{"formula": "Li2BaPd", "sg": "P4/nmm", "xc": "PBE", "theoretical band gap [eV]": 0.0}
{"formula": "EuPtSb", "sg": "F-43m", "xc": "r2SCAN", "largest atomic moment [μB]": 6.57, "magnetisation [T]": 0.00, "size of the spin polarisation at Fermi level [%]": 0.0, "lead of parallel spins over the best other order [meV per magnetic atom]": -20}
{"formula": "LiBr·H2O", "sg": "Cmcm", "xc": "r2SCAN+rVV10", "volume [Å³/atom]": 12, "experimental value": "volume = 12.80 Å³/atom (diffraction)"}
{"formula": "CrS", "sg": "Cmcm", "xc": "r2SCAN+rVV10", "formation energy [eV/atom]": -0.8, "experimental value": "CrS (phase not stated): formation enthalpy = -0.80657 eV/atom (298 K)"}
{"formula": "LiSrAlAs2", "sg": "P2/m", "xc": "r2SCAN", "density [g/cm³]": 3.95, "energy above competing phases [meV/atom]": -47, "cohesive energy [eV/atom]": 3.59}
{"formula": "Ti7AlH2", "sg": "P4/mmm", "xc": "r2SCAN", "net magnetic moment [μB/atom]": 0.1}
{"formula": "L-SbOF", "sg": "Pnma", "xc": "r2SCAN", "formation energy [eV/atom]": -1.9}
{"formula": "FeNb2O6", "sg": "P1", "xc": "r2SCAN+U", "density [g/cm³]": 5.01}
{"formula": "Ca2CuFeO3S", "sg": "P4/nmm", "xc": "r2SCAN", "largest atomic moment [μB]": 3.59, "magnetisation [T]": 0.00, "lead of parallel spins over the best other order [meV per magnetic atom]": -283, "experimental value": "Ca2CuFeO3S (P-42m): ordered moment = 3.78 μB (for Fe, 8 K, neutron powder diffraction)"}
{"formula": "MgMn(HF2)2F2", "sg": "P21/c", "xc": "r2SCAN+U", "remark": "the magnetic order is undecided", "net magnetic moment [μB/atom]": 0.0}
{"formula": "(SeOCl2)(PO2Cl3)", "sg": "P1", "xc": "r2SCAN+rVV10", "formation energy [eV/atom]": -0.9}
{"formula": "Tl3Al2F9·2H2O", "sg": "C2", "xc": "r2SCAN", "formation energy [eV/atom]": -2.4}
{"formula": "anti-Ruddlesden-Popper Ca4Sb2O", "sg": "I4/mmm", "xc": "r2SCAN", "density [g/cm³]": 3.90, "energy above competing phases [meV/atom]": -86, "cohesive energy [eV/atom]": 4.18}
{"formula": "NiMn2F6", "sg": "C2/c", "xc": "r2SCAN+U", "volume [Å³/atom]": 12}
{"formula": "MoF3", "sg": "R-3c", "xc": "r2SCAN+U", "largest altermagnetic splitting [eV]": 0.04, "lead of the best altermagnetic order over the best other [meV per magnetic atom]": 3.4}
{"formula": "HfNbMo", "sg": "P4122", "xc": "PBE", "bulk modulus [GPa]": 170}